Calculated properties

According to DFT (r2SCAN), InAl₄P₅ (space group R3m, #160) has a crystallographic density Dx of 2.913 g cm⁻³, a ⟨dNN⟩ of 2.382 Å, a unit-cell parameter a of 3.931 Å and a ⟨dNN⟩ (Al site, 4-fold coordination) of 2.388 Å.
At the hybrid DFT (HSE06) level, La₃FeIn (space group P4mm, #99) shows a calculated E_gap of 0.0 eV.
According to DFT (r2SCAN), Mg₂Hg₂ZnS₅ (space group R3m, #160) (under biaxial strain of -1.5% in the (112̄0) plane) has a mean atomic volume of 23 A^3/atom.
According to DFT (r2SCAN), LiRhSe2 (space group R-3m) has a mean atomic volume of 18 A^3/atom.
At the r²SCAN-L level, LaTiNiAs₂ (space group I4̄m2, #119) shows a mean atomic volume of 20 A^3/atom.
According to DFT-PBEsol, Cu₂MnSiSe₂Te₂ (space group Fmm2, #42) has a mean atomic volume of 23 A^3/atom.
According to DFT-PBEsol, SnGe₂N₄ (space group Imma, #74) (remark: doubtful) has a low-frequency dielectric constant of 18.
According to PET-OMAD-S (machine-learned potential), distrontium cuprate (space group Immm, #71) (under biaxial strain of +1% in the (010) plane) has a mean atomic volume of 14 A^3/atom. Experimentally, unstrained Sr2CuO3 (Immm) has a volume of 14.54 Å³/atom (diffraction).
According to DFT (r2SCAN), Mo₂AuC (space group R3m, #160) has an enthalpy of formation of 0.0 eV per atom.
According to DFT (r2SCAN), MoPt₃ (space group Pmmn, #59) (+1.6% biaxial strain parallel to (100), zero out-of-plane strain) has a ⟨dNN⟩ of 2.749 Å, a shortest Pt–X distance (X in the first shell) of 2.739 Å and a longest Pt–X distance (X = first-shell neighbor) of 2.904 Å.
At the DFT-PBEsol level, GaIn₂BP₄ (space group Pm, #6) shows a frequency of the highest optical mode at Γ in the computed cell of 658.7 cm-1.
At the DFT (r2SCAN) level, Mn₃Pt₂ (space group P4/mmm, #123) (-1% uniaxial strain parallel to [100]) (remark: not the ground state; doubtful) shows a mean atomic volume of 15 A^3/atom.
According to PET-OMAD-S (machine-learned potential), Ge2SnTe3S (space group Cm) has a mean atomic volume of 28 A^3/atom.
At the r²SCAN+D3(BJ) level, 1T-hafnium disulfide (+3% uniaxial strain parallel to [11̄00]) shows a mean lateral strain ε_lat of -0.527 %.
According to SCAN+rVV10, Rh₅Zn (space group Cmmm, #65) has a DOS near EF (about ±0.2 eV) of 1.230 states/eV per atom.
At the DFT-PBEsol level, MoSi2-type Au₂Al (under biaxial strain of +1% in the (001) plane) shows a mean atomic volume of 16 A^3/atom.
At the MACE-MPA-0 (machine-learned potential) level, ZnAl₂SnO₆ (space group R3, #146) shows a shear modulus (VRH average) of 85.14 GPa, a Young's modulus E in the Hill approximation of 221.2 GPa, a single-crystal elastic constant C11 of 341.0 GPa, a single-crystal elastic constant C12 of 151.6 GPa, a single-crystal elastic constant C13 of 95.42 GPa and a single-crystal elastic constant C33 of 298.0 GPa.
According to BEEF-vdW, GdPdZn₂Al (space group Imm2, #44) has a calculated E_gap of 0.0 eV.
At the OFR2 level, Ti2Cr3Mo (space group R-3m) shows an enthalpy of formation of 0.0 eV per atom.
At the DFT-PBEsol level, TiTa₂VC₂ (space group Pm, #6) shows a resistivity ρ at 300 K of 18 uOhm cm.
At the DFT (LDA) level, Pb₂Si₃ (space group R3̄m, #166) (at the lattice parameters of Sn₂Si₃) shows a calculated E_gap of 0.0 eV.
At the r²SCAN+D3(BJ) level, TiSnPtSe₆ (space group Cm, #8) shows a unit-cell parameter a of 18.72 Å, a b-axis length of 3.705 Å, a c of 6.018 Å, a crystallographic density Dx of 6.647 g cm⁻³, a ⟨dNN⟩ of 2.542 Å and a lattice angle β of the conventional cell of 90.44 °.
At the HSE06+D3(BJ) level, TaWS3Te (space group P3m1) (+3% uniaxial strain along [1-100], other dimensions held) shows a calculated E_gap of 0.0 eV.
At the HSE03 level, rocksalt aluminum antimonide (space group Fm3̄m, #225) shows a calculated E_gap of 0.0 eV. Measurements on AlSb (F-43m) find a band gap of 1.68 eV (27 K).